First-principles data

PET-OMat-S (machine-learned potential) predicts that low quartz (SiO2) has a volume of 13 Å³ per atom. Experimentally, it has a volume of 12.58 Å³/atom (diffraction). GGA-PBE gives TiSnSi2O8 (P3, No. 143) (P3 configuration, 88% heteroatomic pairs) an energy relative to the P3 order with 25% unlike pairs of -20.79 meV/atom. GFN1-xTB (tight binding) predicts that a two-dimensional structure of MoSe2 (both in-plane lattice constants changed by +1%) has a computed smallest direct gap of 1.198 eV. GFN1-xTB (tight binding) gives InGaN2 (P3m1, No. 156) (under 9 GPa pressure) a lowest optical phonon at the zone centre (negative if imaginary) of 72.69 cm⁻¹. r²SCAN predicts that Ba2TiSnO6 (P4/mmm) (+1% uniaxial strain along [001]) has a computed band gap of 2.9 eV. GGA-PBEsol gives MnFePdNi5 (Pmm2, No. 25) a net magnetic moment of 1.2 μB per atom. r²SCAN predicts that CuNi3Zn4 (I4/mmm, No. 139) (under biaxial strain of +1.6% in the (001) plane) has a computed band gap of 0.0 eV. GGA-PBEsol predicts that Si2GeO6 (C222, No. 21) (+2% [100] uniaxial strain) has a mean electron effective mass of 0.53 electron masses.